Simulation summary

compound  space group  case  theory  remark  result  measured
orthorhombic In2Al2NP3  #25  +1.5% strain applied along the [010] axis  GGA-PBEsol  -  strain energy 1.654 meV/atom; applied uniaxial stress (σ > 0 for tension) 1.818 GPa  -
Au2ZnSiTe4  I-42m  -  r2SCAN meta-GGA  -  unit-cell parameter a 6.131 angstrom; c-axis lattice parameter 12.51 angstrom; theoretical density 7.046 g/cm³; ⟨d_NN⟩ 2.622 angstrom  -
rhombohedral Na4AgCl5  #166  -  PBEsol0  -  wavenumber of the lowest-lying optical phonon at the Brillouin zone centre (negative if imaginary) 46.72 1/cm  -
monoclinic CsKWO2F4  #8  +1.5% (001) biaxial strain  HSE06 hybrid DFT  -  theoretical band-gap energy 4.7 eV  -
tetragonal SrAcGaO4  #107  fixed SrAcAlO4 cell  HSE06 hybrid DFT  -  theoretical band-gap energy 4.8 eV  -
tungstenite (tungsten disulphide)  #194  -4.5% strain applied along the [1-100] axis  PET-OMAD-S+D3(BJ) (machine-learned potential)  -  average volume per atom 16 A^3/atom  unstrained WS2 (P63/mmc): volume 17.68 Å³/atom (diffraction)
hexagonal lithium niobite  #194  +2% (10-10) biaxial strain  HSE06 hybrid DFT  -  wavenumber of the lowest-lying optical phonon at the Brillouin zone centre (negative if imaginary) 57.25 1/cm  -
orthorhombic Hf3ZrCN3  #47  -  MACE-MPA-0 (machine-learned potential)  -  wavenumber of the lowest-lying optical phonon at the Brillouin zone centre (negative if imaginary) 104.6 1/cm  -
orthorhombic B4P2AsSb  #38  at 2.5 GPa  HSE06 hybrid DFT  -  theoretical band-gap energy 1.3 eV  -
tetragonal magnesium germanium phosphide  #122  -1% (100) biaxial strain  DFT-LDA  -  average volume per atom 21 A^3/atom  -
hexagonal TaV2N3  #186  -  GGA-PBEsol  -  wavenumber of the lowest-lying optical phonon at the Brillouin zone centre (negative if imaginary) 36.37 1/cm  -
rhombohedral In2Ga5Sb7  #160  -  MACE-MPA-0 (machine-learned potential)  -  C44 19.11 GPa; Poisson's ratio (Voigt–Reuss–Hill average) 0.291; Vickers hardness (empirical model) 3.372 GPa; aggregate compressional wave velocity V_P 3.755 km/s; speed of sound (shear waves, polycrystal) 2.039 km/s; Debye temperature (elastic) 214.2 K  -
rhombohedral Na2AgRhCl6  #146  -  GGA-PBEsol  -  theoretical min. direct gap 1.799 eV  -
tetragonal Ta2NbMo3  #123  -  r²SCAN+SOC  -  density of electronic states g(E) within roughly 0.4 eV on either side of the Fermi level 0.716 states/eV per atom  -
monoclinic Cs3NaAu2AsP  #6  -  GGA-PBEsol  doubtful: it relaxed to a cell whose proportions differ from the given one's by over 8%  average volume per atom 36 A^3/atom  -
anti-NiAs-type niobium mononitride  -  +1.5% strain applied along the [1-100] axis  GGA-PBEsol  -  wavenumber of the lowest-lying optical phonon at the Brillouin zone centre (negative if imaginary) 168.4 1/cm  -
VTl2F4  I4/mmm  +1.6% biaxial strain in the (001) plane  AM05+U  -  highest spin magnetic moment among all atomic sites 2.708 Bohr magnetons  -
rhombohedral In2PbI6  #146  -  HSE06 hybrid DFT  -  electron band mass 0.82 m_e  -
rhombohedral CdHfN2  #166  -  HSE06 hybrid DFT  without LO-TO splitting  maximum zone-center phonon frequency (no LO-TO splitting) 622 1/cm  -
A15 V3Au  #223  +1.6% biaxial (110) strain at constant perpendicular cell length  GGA-PBEsol  without LO-TO splitting  maximum zone-center phonon frequency (no LO-TO splitting) 224 1/cm  -
rhombohedral K3AgC4N4  #161  -  GGA-PBEsol  -  C33 29.82 GPa; C44 4.39 GPa; Poisson's ratio (Voigt–Reuss–Hill average) 0.348; aggregate compressional wave velocity V_P 3.031 km/s; speed of sound (shear waves, polycrystal) 1.462 km/s; Debye temperature (elastic) 179.6 K  -
orthorhombic CsRb3Pt2H4  #38  -  r2SCAN meta-GGA  -  theoretical band-gap energy 1.5 eV  -
monoclinic MnCu2SnTe3Se  #8  fixed MgCu2SnTe3Se cell  HSEsol  doubtful  theoretical band-gap energy 0.6 eV  -
cubic titanium monocarbide  -  +1.5% strain along [110], no Poisson relaxation  DFT-LDA  -  wavenumber of the lowest-lying optical phonon at the Brillouin zone centre (negative if imaginary) 523.9 1/cm  -
trigonal Pb4Zn2SeTe5  #156  -  GGA-PBEsol  -  average volume per atom 29 A^3/atom  -
trigonal AgIrS2  #164  -  GGA-PBEsol  doubtful  direction-averaged optical dielectric constant 21.94; static refractive index n(0) averaged over directions 4.684  -
trigonal B3GaN4  #156  -  LAK  doubtful: it includes the strain energy of another functional's geometry  heat of formation -0.7 eV atom⁻¹  -
orthorhombic Ga3P2As  #31  -  r2SCAN meta-GGA  -  speed of sound (shear waves, polycrystal) 3.461 km/s; Debye temperature (elastic) 413.4 K  -
tetragonal Hf4Cr  #87  -  HSE06 hybrid DFT  without LO-TO splitting  maximum zone-center phonon frequency (no LO-TO splitting) 244 1/cm  -
orthorhombic CaSe3  #41  -  mTASK  -  electron band mass 0.51 m_e  -
orthorhombic vanadium monocarbide  #63  fixed VB cell  r2SCAN meta-GGA  -  density of electronic states g(E) within roughly 0.2 eV on either side of the Fermi level 0.771 states/eV per atom; Fermi-surface average of v_F 3.808 10⁵ m/s  -
tetragonal MnCu8  #139  -  r2SCAN meta-GGA  not the ground state  density of electronic states g(E) within roughly 0.2 eV on either side of the Fermi level 0.344 states/eV per atom; spin polarisation in the vicinity of the Fermi level -18.51 %; highest spin magnetic moment among all atomic sites 4.034 Bohr magnetons  -